compound, symmetry, lab value, theory, remark, ΔH_f [eV per atom]
Nb3Se5Cl7, P21/m, -, revPBE, it relaxed far from the starting structure, -1.0
trigonal Cs3Bi2Br9, "P-3m1, trigonal", -, DFT-r2SCAN, -, -1.4
antifluorite K2Se, -, "formation enthalpy -372.6 kJ/mol, or -1.287 eV/atom", BLYP, -, -1.2
L21 Fe2MnSi, -, -, rev-vdW-DF2, -, -0.3
alpha-Bi2Mo3O12, -, -, LAK, it relaxed far from the starting structure, -2.0
BaV2O6·H2O, P212121, -, r2SCAN+rVV10, -, -2.4
tetragonal Na2ZnGe2Se6, "I4/mcm, tetragonal", -, revTPSS, -, -0.7
columbite CaNb2O6, -, "formation enthalpy -2664 kJ/mol, or -3.068 eV/atom (powder, 298.15 K)", SCAN, -, -3.2
monoclinic OsGe2, "C2/m, monoclinic", -, vdW-DF3-opt2, -, -0.1
orthorhombic OsSb2, "Pnnm, orthorhombic", "formation enthalpy -22.2 kJ/mol (powder, high-temperature direct synthesis calorimetry)", r2SCAN0, -, -0.2
Re2C, P63/mmc, -, DFT-r2SCAN, -, -0.1
rocksalt SrSe, -, formation enthalpy -385.8 kJ/mol (298 K), BEEF-vdW, -, -2.1